Calculated properties

Formula, Space group, System, observed, Theory, Remark, Calculated smallest direct gap [eV]
Hg2Te2Se3S, Cm, "under biaxial strain of +1.5% in the (001) plane, other dimensions fixed", -, r2SCAN+D3(BJ), -, 0.755
InGa4Sb5, I-4m2, -, -, evGW@r2SCAN, -, 0.778
sodium peroxide, Cmce, -, -, MN12-SX, -, 4.552
CdZn3Se2Te2, Pm, -, -, BEEF-vdW, -, 0.500
wurtzite zinc telluride, P6_3mc, biaxially strained by +3% in the (11-20) plane, "ZnTe (P63mc): band gap 2.3 eV (nanostructure, micro-photoluminescence of single nanowires at room temperature)", DD-RSH-CAM, -, 2.049
gallium antimonide, R-3m, "ε_[0001] = +1%, uniaxial", "unstrained GaSb (zincblende, F-43m): band gap 0.81 eV (4 K)", HSE12s, -, 0.674
RuPtO4, Cmmm, -, -, HSE12s+SOC, doubtful, 1.719
Hf4S7Te, Pm, -, -, r2SCAN+D3(BJ), doubtful: the gap is so narrow that the bands may be crossed or inverted, 0.097